{"formula": "Ti3Mn8Ga", "sg": "P3m1", "case": "Zr on the Ti site (next to 12 Mn and 4 Ti), 1 of 9 replaced", "xc": "PBEsol", "electronic density of states near the Fermi level (within about 0.4 eV) [states/eV per atom]": 1.131}
{"formula": "(10-11) Ni2AuSn4 surface", "sg": "R-3m", "case": "10.9 Å thin film", "xc": "r2SCAN", "surface energy [J/m^2]": 0.80}
{"formula": "SrGaAlSe4", "sg": "P4/nbm", "case": "(101) surface, 12.0 Å film", "xc": "LDA", "ionization potential (IP) [eV]": 5.97}
{"formula": "(10-10) Nb2CoNi3 surface", "sg": "P6_3/mmc", "case": "8.2 Å thin film", "xc": "HSE06", "remark": "doubtful", "WF [eV]": 4.22}
{"formula": "monoclinic Sc2O3", "case": "Au on the Sc site (site 2 of 3), 1 of 12 replaced", "xc": "MN15", "computed max. energy gap near EF [eV]": 6.003, "computed E_gap (HOMO-LUMO) [eV]": 6.003, "measured": "undoped Sc2O3 (cubic, Ia-3): band gap = 6.0 eV"}
{"formula": "W7Cr6", "sg": "R-3m", "xc": "MACE-MPA-0 (machine-learned potential)", "V/N [Å³/atom]": 14.0}
{"formula": "Ga5NP3As", "sg": "R3m", "xc": "PET-OMAD-S+D3(BJ) (machine-learned potential)", "E_form [eV per atom]": -0.25}
{"formula": "Sn6AsTe3S2", "sg": "C2/m", "case": "Ga substituting for Sn (site 1 of 2), 1 in 18", "xc": "r2SCAN", "electronic density of states near the Fermi level (within about 0.4 eV) [states/eV per atom]": 0.321}
{"formula": "Sr2Ru3O8", "sg": "C2/m", "xc": "HSE06", "remark": "doubtful", "computed energy gap [eV]": 0.87}
{"formula": "Ti3Cu4Al2", "sg": "P-3m1", "case": "Cd substituting for Al, 1 in 8", "xc": "BEEF-vdW", "remark": "doubtful: it includes the strain energy of another functional's geometry", "energy of substitution [eV]": 1.16}
{"formula": "Ca4LuB3O10", "sg": "Cm", "case": "neutral vacancy on the O sublattice (site 5 of 6), relative to the pure elements, supercell of 36 atoms", "xc": "PBEsol", "formation energy [eV]": 6.36}
{"formula": "(110) ordered Ag2Te0.5Se2.5 surface", "sg": "I4/m", "case": "6.2 Å thin film", "xc": "optB88-vdW", "remark": "doubtful: it includes the strain energy of another functional's geometry", "surface energy [J/m^2]": 0.62}
{"formula": "A15 V3Pd", "case": "Na on the vanadium site, 1 of 24 replaced", "xc": "r2SCAN", "electronic density of states near the Fermi level (within about 0.4 eV) [states/eV per atom]": 1.145}
{"formula": "TiNbSe", "sg": "P4/nmm", "xc": "rVV10", "electronic density of states near the Fermi level (within about 0.2 eV) [states/eV per atom]": 0.654, "Hill-averaged shear modulus GH [GPa]": 39.42, "polycrystalline Young's modulus (Hill) [GPa]": 98.84, "stiffness matrix element C11 [GPa]": 195.4, "stiffness matrix element C12 [GPa]": 76.72, "stiffness matrix element C13 [GPa]": 27.93}
{"formula": "Ru2As3P", "sg": "Pm", "case": "Re substituting for Ru (next to 5 As and 1 P), 1 in 8", "xc": "HSE06", "remark": "doubtful: it includes the strain energy of another functional's geometry", "energy of substitution [eV]": 1.61}
{"formula": "Ba6RhSb2", "sg": "P31m", "case": "neutral vacancy on the Ba sublattice (11-fold site), 27-atom host supercell", "xc": "rev-vdW-DF2", "remark": "doubtful: a label or description may not fit the structure that was computed", "electronic density of states near the Fermi level (within about 0.4 eV) [states/eV per atom]": 0.756}
{"formula": "(010) PbBiO2F surface", "sg": "P2_1/m", "case": "7.7 Å thin film", "xc": "HISS", "remark": "doubtful: it includes the strain energy of another functional's geometry", "surface energy [J/m^2]": 0.24}
{"formula": "(010) SrZn2Al5 surface", "sg": "Immm", "case": "14.6 Å thin film", "xc": "r2SCAN+D4", "surface energy [J/m^2]": 1.02}
{"formula": "Ba2Mg2PbGe", "sg": "Imma", "xc": "PBEsol", "electronic density of states near the Fermi level (within about 0.4 eV) [states/eV per atom]": 0.238, "Hill-averaged shear modulus GH [GPa]": 21.52, "polycrystalline Young's modulus (Hill) [GPa]": 52.89, "ω_max(Γ) of the simulation cell [cm⁻¹]": 243.9, "enthalpy of mixing ΔH_mix from the P4/nmm end members BaMgPb and BaMgGe [meV atom⁻¹]": 16.75, "Poisson's ratio from the Hill-averaged bulk and shear moduli": 0.229}
{"formula": "Fe3Sn", "case": "slab model of the (10-10) surface, about 9 Å thick, with lead in place of the outermost tin", "xc": "PBEsol", "computed energy gap [eV]": 0.00}
{"formula": "(001) alpha-cristobalite SiO2 surface", "sg": "P4_12_12", "case": "7.0 Å thin film", "xc": "N12-SX", "computed smallest direct gap [eV]": 5.545, "measured": "bulk SiO2 (P42/mnm): optical gap = 8.75 eV (single crystal, 290 K, optical absorption threshold)"}
{"formula": "Pd2AuSn4", "sg": "R-3m", "case": "neutral Sn-on-Au antisite, 28-atom cell", "xc": "HSE06", "electronic density of states near the Fermi level (within about 0.4 eV) [states/eV per atom]": 0.299}
{"formula": "CdS", "sg": "R3m", "xc": "HSE06", "computed max. energy gap near EF [eV]": 2.135, "computed E_gap (HOMO-LUMO) [eV]": 2.135, "measured": "CdS (wurtzite, zincblende): band gap = 2.42 eV (300 K, direct)"}
{"formula": "(100) HfNiGe surface", "sg": "Pnma", "case": "6.4 Å thin film", "xc": "SG4", "remark": "doubtful: it includes the strain energy of another functional's geometry", "surface energy [J/m^2]": 2.53}
{"formula": "(110) PtNiGa surface", "sg": "C2/m", "case": "10.2 Å thin film", "xc": "HSE06", "electronic density of states near the Fermi level (within about 0.2 eV) [states/eV per atom]": 0.353}
{"formula": "ordered Sn0.375Ge0.625", "sg": "P-4m2", "case": "neutral vacancy on the Ge sublattice (next to 4 Ge), 32-atom host supercell", "xc": "r2SCAN", "electronic density of states near the Fermi level (within about 0.4 eV) [states/eV per atom]": 0.234}
{"formula": "Ti5GeSi2", "sg": "Fmmm", "case": "Sn on the Si site, 1 of 8 replaced", "xc": "r2SCAN-L", "electronic density of states near the Fermi level (within about 0.4 eV) [states/eV per atom]": 1.026}
{"formula": "ramsdellite TiO2", "case": "Sb on the Ti site, dopant: Sb, 6.25%", "xc": "HSE06", "computed max. energy gap near EF [eV]": 2.982, "computed E_gap (HOMO-LUMO) [eV]": 1.218, "total spin moment per cell [μB]": 1, "largest local magnetic moment (spin contribution) [μB]": 0.346, "measured": "undoped TiO2 (I41/amd): band gap = 3.17 eV (powder, 295 K, diffuse reflectance)"}
{"formula": "AgAlTe2", "sg": "I-42d", "case": "Na on the Ag site, 1 of 8 replaced", "xc": "MACE-MPA-0+D3(BJ) (machine-learned potential)", "energy of substitution [eV]": -1.17}
{"formula": "(010) ordered In0.2Ga0.6Al0.2Sb surface", "sg": "Cm", "case": "8.8 Å thin film", "xc": "HISS+SOC", "electron affinity (EA) [eV]": 3.81}
{"formula": "ordered PbSe0.25Te0.75", "sg": "P-1", "xc": "LDA", "remark": "doubtful", "me* [m_e]": 0.11}
{"formula": "Ca3Cu2Zn2P4", "sg": "P-3m1", "case": "Ge substituting for P (3-fold site), 1 in 12", "xc": "HSE06", "remark": "doubtful: it includes the strain energy of another functional's geometry", "energy of substitution [eV]": 1.69}